DFT results

ordered K3Ta0.5Nb0.5Se8 in C2, +2% biaxial strain in the (001) plane | PBE | elastic strain energy 1.384 meV atom⁻¹ | average in-plane stress (tensile positive) 0.363 GPa
ordered In0.25Ga0.75N in P3m1 | PBEsol | directionally averaged hole effective mass (harmonic mean) 0.383 m_0
TiAl2 in Cmmm, +2% uniaxial strain along [010], other dimensions held | LDA | near-Fermi-level density of states (DOS, window half-width ≈ 0.2 eV) 0.443 states/eV per atom | elastic strain energy 3.915 meV atom⁻¹ | longitudinal stress in uniaxial tension (+) or compression (−) 4.360 GPa
ordered Mg0.375Cd0.125Zn0.5O in Pm | SevenNet-l3i5 (machine-learned potential) | ΔHf -1.80 eV per atom
FeMnNi2 in Pmmm | PBE | unit-cell parameter a 2.628 Å | lattice parameter b 3.425 Å | cell length c 5.267 Å | calculated density 7.994 g/cm^3 | mean nearest-neighbor separation 2.522 Å
Al3O6Y in C2/m, -3.6% biaxial strain in the (001) plane | r2SCAN | unit-cell parameter a 10.29 Å | lattice parameter b 3.138 Å | cell length c 6.965 Å | calculated density 4.080 g/cm^3 | mean nearest-neighbor separation 1.804 Å | shortest Y–X distance (X in the first shell) 2.199 Å
Ag2ZnO2 in P21/c, +2% biaxial strain in the (100) plane | PET-OMat-S (machine-learned potential) | elastic strain energy 3.891 meV atom⁻¹ | average in-plane stress (tensile positive) 2.077 GPa
Al2Ga3InN6 in Cm | PET-OMat-S (machine-learned potential) | Hill shear modulus 100.9 GPa | VRH Young's modulus 251.6 GPa
ordered W0.5Mo0.5S2, freestanding sheet, +1.5% biaxial strain in its plane | GFN1-xTB (tight binding) | lowest ω_opt(Γ) (< 0 if imaginary) 112.2 cm⁻¹
ordered Cd0.5Hg0.25Zn0.25Se in Cm | PBE | ΔHf -0.53 eV per atom
O4TaV in Cmc21 | PET-OMat-S (machine-learned potential) | average volume per atom 12.5 Å3/atom
rock-salt FNa in Fm-3m, +1% uniaxial strain along [110] | MACE-MPA-0 (machine-learned potential) (remark: without LO-TO splitting) | highest Γ-point phonon frequency 208 cm⁻¹ [experimental value: unstrained FNa (Fm-3m): highest zone-centre phonon 250.5 cm⁻¹]
HfNb3O8 in Immm, on the lattice of HfTi3O8 | r2SCAN | mean nearest-neighbor separation 1.962 Å | average nearest-neighbor distance at the 6-coordinate Nb site 1.988 Å
Ti2NbW3Al10 in P4mm, -1.5% biaxial strain in the (110) plane | PBE | near-Fermi-level density of states (DOS, window half-width ≈ 0.4 eV) 0.477 states/eV per atom
HfReSe4 in P2/m, at 4 GPa | PBE | near-Fermi-level density of states (DOS, window half-width ≈ 0.2 eV) 0.472 states/eV per atom
KBe2BO3H2 in R32 | SevenNet-l3i5 (machine-learned potential) | lowest ω_opt(Γ) (< 0 if imaginary) 76.55 cm⁻¹